## CaCoGa4Pd2 (space group R-3m)
SevenNet-0 (machine-learned potential) results
lowest optical phonon frequency at Γ (imaginary shown as negative): 38.59 cm^-1

## Hf3Ir (space group Pm-3n)
DFT-r2SCAN results
ρ: 15.88 g/cm3
mean nearest-neighbour (NN) spacing: 2.748 Å
length of lattice vector a: 5.339 Å
avg. NN distance at the Hf site (14 neighbors): 3.103 Å

## Al4As3Ga4P5 (space group Pmm2), under 2 GPa pressure
PBE0 results
strong-absorption onset (α = 10 μm⁻¹): 3.999 eV
589 nm reflectivity: 24.14 %
refractive index at 589 nm: 2.932
imaginary refractive index (589 nm): 0.000
refractive index at 193 nm: 2.375
imaginary refractive index (193 nm): 3.232

## MgCd3SSe3 (space group P3m1)
DFT-PBEsol results
average electron effective mass: 0.11 m₀

## InGa4AlAs6 (space group Pmm2)
DFT-PBEsol results
reciprocal of the direction-averaged inverse hole effective mass: 0.079 m₀
optical transition energy (median): 3.743 eV

## Ca3CuN2O (space group P4/mmm)
HSE12s results
lowest optical phonon frequency at Γ (imaginary shown as negative): 137.0 cm^-1

## HfSe10Sn4 (space group P-3m1), (0001)-plane biaxial strain: +1.5%
HSE06@PBE results
calculated direct gap Eg,dir: 1.601 eV

## cubic monocalcium silicate perovskite (space group Pm-3m)
PBEsol+D3 results
average electron effective mass: 0.50 m₀

## C8H4As2 (space group P21/c), under 4 GPa pressure
HSE06+D3 results
V/N: 11.8 Å3/atom

## LuNi5 (space group P6/mmm), +3% strain applied along the [0001] axis
DFT-HSE06 results
calculated band gap Eg: 0.00 eV

## CdCr2O6V (space group R3)
r²SCAN+rVV10 results
maximum spin magnetic moment on a single atom: 2.602 μ_B

## CaCoNiSn2 (space group I-4m2)
PET-OMat-S (machine-learned potential) results
formation enthalpy: -0.25 eV/atom

## Hf4N3 (space group C2/m), (001)-plane biaxial strain: -3%
DFT-HSE06 results
DOS within ~0.2 eV of EF: 0.292 states/eV per atom
strain energy per atom: 34.20 meV/atom
⟨σ∥⟩ (tension positive): -14.41 GPa

## CHfNbSb (space group P-3m1)
DFT-r2SCAN results
ρ: 10.15 g/cm3
mean nearest-neighbour (NN) spacing: 2.423 Å
length of lattice vector a: 3.407 Å
cell parameter along the c axis: 13.19 Å
avg. NN distance at the Sb site (12 neighbors): 3.162 Å

## silver selenogallate (space group P-4m2)
PBEsol+D3(BJ) results
V/N: 23.5 Å3/atom
lab value: AgGaSe2 (I-42d): volume = 24.42 Å³/atom (diffraction)

## Fe4HfZr (space group F-43m)
r²SCAN+rVV10 results
DOS within ~0.2 eV of EF: 0.530 states/eV per atom
spin polarisation of the electronic states near the Fermi level: 3.63 %
maximum spin magnetic moment on a single atom: 2.453 μ_B
mL (most magnetic element): 0.047 μ_B

## C6H3F3 (space group C2/c), under 1 GPa pressure
DFT (LDA) results
remark: doubtful
reciprocal of the direction-averaged inverse hole effective mass: 4.748 m₀

## C9H8BrNO2 (space group P-1), under 4 GPa pressure
HSE06+D3 results
length of lattice vector a: 6.554 Å
cell length b: 6.404 Å
cell parameter along the c axis: 9.358 Å
ρ: 2.188 g/cm3
mean nearest-neighbour (NN) spacing: 1.181 Å
shortest H–X distance (X in the first shell): 1.075 Å
lab value: C9H8BrNO2 (P-1): a = 6.979, b = 7.412, c = 9.766 Å (single crystal, 296 K, single-crystal X-ray diffraction, on the paper's own axes)

## CoCuH6K2 (space group P-3m1)
DFT-r2SCAN results
remark: doubtful
reciprocal of the direction-averaged inverse hole effective mass: 1.912 m₀

## Hg4SSeTe2 (space group I-4)
N12 results
formation enthalpy: -0.13 eV/atom

## NbCo2Pb (space group Fm-3m)
SCAN results
formation enthalpy: 0.16 eV/atom

## CuO2Pt (space group R-3m)
DFT-PBEsol results
lowest optical phonon frequency at Γ (imaginary shown as negative): 150.1 cm^-1

## Ag2Ga2MgY2 (space group P-1), ordered P-1 structure
DFT-PBEsol results
formation enthalpy: -0.40 eV/atom

## Hf3SSe3Te2 (space group Cm), (100)-plane biaxial strain: -1.6%
r²SCAN+D3(BJ) results
strain energy per atom: 3.194 meV/atom
⟨σ∥⟩ (tension positive): -1.134 GPa

## AsBa2In3Sb2Sr (space group Amm2)
DFT (LDA) results
DOS within ~0.2 eV of EF: 0.439 states/eV per atom

## FeMn5Ni6 (space group C2/m)
MACE-MPA-0 (machine-learned potential) results
V/N: 11.7 Å3/atom

## FeNTi (space group P4/nmm)
rMS-RPBEl results
formation enthalpy: -0.99 eV/atom

## Cu2GeTe4Zn (space group I-42m)
PBEsol+D3(BJ) results
calculated band gap Eg: 0.00 eV

## As6Ga3In4Sb (space group R3m)
DFT-PBEsol results
V/N: 26.7 Å3/atom

## Au2Rh6Ta (space group Immm)
PET-MAD-S 1.6 (machine-learned potential) results
Hill shear modulus: 90.98 GPa
isotropic Young's modulus in the Voigt–Reuss–Hill (VRH) scheme: 238.8 GPa
ν (Hill average): 0.312
longitudinal sound velocity vl (polycrystalline): 4.745 km/s
polycrystalline transverse sound velocity: 2.480 km/s
Debye temperature ΘD from the average sound velocity: 335.9 K

## Hf3S4SeTe, two-dimensional crystal
DFT (LDA) results
electron affinity (EA): 5.27 eV

## vanadium disilicide (space group I4/mmm), lattice parameters set to VGe2 values
DFT-HSE06 results
Debye temperature ΘD from the average sound velocity: 659.0 K
lab value: unstrained VSi2 (P6222): Debye temperature = 665 K (calorimetric, low-temperature specific heat)